Crystal, Space group, Case, Theory, Result, experiment
Al4P2AsSb, R3m, -, GFN1-xTB (tight binding), elastic constant C44 7.34 GPa; Poisson's ratio (Hill average) 0.389; Vickers hardness (empirical estimate) 2.522 GPa; longitudinal speed of sound in a polycrystal 5.170 km/s; transverse speed of sound in a polycrystal 2.207 km/s; elastic Debye temperature 264.3 K, -
MgZnO2, P3m1, "+2% (0001) biaxial strain, out-of-plane dimension fixed", PBE, "energy relative to the unstrained cell 8.262 meV/atom; mean in-plane stress, positive in tension 5.358 GPa", -
YInAl2N4, R3m, -, LAK, mean electron effective mass 0.55 electron masses, -
PBr3, P63, +1% equibiaxial strain in (0001), PBE0, calculated smallest direct gap 4.794 eV, -
In2O3, C2/m, +2% equibiaxial strain in (100), PET-OMAD-S+D3(BJ) (machine-learned potential), "energy relative to the unstrained cell 7.734 meV/atom; mean in-plane stress, positive in tension 4.671 GPa", -
SnAl2HfO6, P4/mmm, -, PBE, volume 10.3 Å³ per atom, -
Ruddlesden-Popper Sr2SnO4, I4/mmm, -1% biaxial strain in the (001) plane, PBEsol, calculated band gap 2.92 eV, "unstrained Sr2SnO4 (Cmce): optical gap 4.6 eV (roughly, at an unstated temperature, by optical absorption)"
MgZn2O3, Cmc21, "+2% (010) biaxial strain, out-of-plane dimension fixed", PBE, "energy relative to the unstrained cell 7.829 meV/atom; mean in-plane stress, positive in tension 5.139 GPa", -